Formula & Space group & System & Functional & Remark & Result & lab value \\
\hline
rubidium hexafluorouranate(IV) & P-62m & - & DFT-HSE06 & - & volume per atom 17.1 A^3/atom & Rb2UF6 (Cmcm): volume 17.70 Å³/atom (diffraction) \\
VMo$_{5}$ZrN$_{7}$ & R3m & - & MACE-MPA-0 (machine-learned potential) & - & E$_{form}$ -0.44 eV atom⁻¹ & - \\
Hf$_{4}$AlC$_{2}$Se & P$\bar{6}$m2 & (0001) plane strained biaxially by +1.5% & optB88-vdW & - & density of states within about 0.2 eV of the Fermi energy 0.203 states/eV per atom & - \\
VRuCoAg & Pmmm & - & PET-OMat-S (machine-learned potential) & - & volume per atom 13.6 A^3/atom & - \\
Pb$_{3}$Zn$_{2}$STe$_{4}$ & R3m & - & DFT-HSE06 & - & calculated smallest direct gap 1.404 eV & - \\
Ru$_{3}$Sn$_{4}$ & R$\bar{3}$m & - & SevenNet-l3i5 (machine-learned potential) & - & volume per atom 19.4 A^3/atom & - \\
K$_{2}$NaLiPbO$_{4}$ & Cm & - & MACE-MPA-0 (machine-learned potential) & - & E$_{form}$ -1.41 eV atom⁻¹ & - \\
Eu$_{3}$SnZnTe$_{5}$ & R3m & at 2 GPa & PET-OMat-S (machine-learned potential) & - & volume per atom 31.2 A^3/atom & - \\
Ga$_{2}$AlN$_{2}$Sb & P6$_{3}$mc & - & HSEsol & doubtful & density of states within about 0.4 eV of the Fermi energy 0.140 states/eV per atom & - \\
LiLa$_{2}$FeO$_{6}$ & R$\bar{3}$ & - & DFT-HSE06 & not the ground state & volume per atom 11.2 A^3/atom & - \\
Nb$_{2}$P$_{3}$ & C2/m & - & DFT-PBEsol & - & E$_{form}$ -0.67 eV atom⁻¹ & - \\
LaGeTe3 & P-31m & - & rev-vdW-DF2 & - & volume per atom 36.4 A^3/atom & - \\
LaNi$_{2}$O$_{4}$ & I4$_{1}$/a & - & vdW-DF & - & calculated E$_{g}$ 0.00 eV & - \\
UBi2O6 & P-3m1 & - & DFT-r2SCAN & - & conduction-band effective mass 3.50 m0 & - \\
Mg3Sn3Se4Te2 & C2/m & - & DFT-PBEsol & - & volume per atom 25.5 A^3/atom & - \\
Fe$_{2}$PtB$_{2}$ & P4/mbm & - & HISS & - & calculated E$_{g}$ 0.00 eV & - \\
Pb$_{2}$H$_{3}$Br & P$\bar{3}$m1 & - & DFT-PBEsol & - & volume per atom 17.1 A^3/atom & - \\
Al$_{3}$NiPt & P3m1 & - & PET-OMat-S (machine-learned potential) & - & volume per atom 15.1 A^3/atom & - \\
MgZr4N5 & Immm & -1.5% biaxial strain in the (001) plane & DFT-HSE06 & - & density of states within about 0.2 eV of the Fermi energy 0.198 states/eV per atom; E$_{strain}$ 9.221 meV per atom; average of the two in-plane principal stresses (tension taken as positive) -8.591 GPa & - \\
TaMoSi$_{2}$ & R$\bar{3}$m & - & DFT-r2SCAN & - & a 3.595 Å; length of lattice vector c 17.38 Å; D$_{calc}$ 8.532 g cm⁻³; mean distance to the closest neighbouring atom 2.515 Å & - \\
Sr3In2Cu2O5Se2 & I4/mmm & - & DFT-PBEsol & - & E$_{form}$ -1.73 eV atom⁻¹ & - \\
BaAg$_{2}$SnSe$_{4}$ & I$\bar{4}$2m & - & HSE12s & - & calculated E$_{g}$ 0.77 eV & BaAg2SnSe4 (I222): band gap 1.42 eV (298 K, diffuse reflectance) \\
PuPt & R$\bar{3}$m & - & DFT-PBEsol & not the ground state & magnetization M 2.16 Bohr magnetons per atom & PuPt (Cmcm): saturation moment per atom 0.11 μB (magnetisation) \\
ordered Sr$_{0.5}$Ca$_{0.5}$Se$_{2}$ & C2/m & - & DFT-r2SCAN & - & bulk modulus B$_{0}$ 47 GPa & - \\
COSe & R3m & biaxially strained by +4.5% in the (10$\bar{1}$0) plane, cell otherwise fixed & HSE06+D3 & doubtful & hole eff. mass (directional harmonic avg.) 2.986 m0 & - \\
BaPd2In5 & Immm & - & DFT-PBEsol & - & E$_{form}$ -0.52 eV atom⁻¹ & - \\
TiMnPtZn & I$\bar{4}$m2 & - & DFT-PBEsol & - & volume per atom 13.8 A^3/atom & - \\
Zr$_{2}$TiPtS$_{8}$ & P2/m & - & HSE06+D3 & - & calculated smallest direct gap 1.439 eV & - \\
Mn$_{5}$Fe$_{2}$Co$_{3}$ & P4/mmm & biaxially strained by +2% in the (100) plane, cell otherwise fixed & DFT-PBEsol & doubtful: the average over energy may be far from the value at the Fermi level itself, and can even change the other way & density of states within about 0.2 eV of the Fermi energy 0.973 states/eV per atom & - \\
Na4Li4HfZrO8 & P-1 & - & LAK & - & conduction-band effective mass 0.65 m0 & - \\
HfTa$_{6}$P$_{4}$ & P$\bar{6}$m2 & - & DFT (LDA) & - & density of states within about 0.4 eV of the Fermi energy 0.676 states/eV per atom & - \\
CrGa & Pm-3m & - & DFT-PBEsol & - & a 3.017 Å; D$_{calc}$ 7.364 g cm⁻³; mean distance to the closest neighbouring atom 2.612 Å; minimum first-shell coordination distance d$_{min}$ of Cr 2.612 Å; longest Cr–neighbour distance in the first coordination sphere 2.612 Å & - \\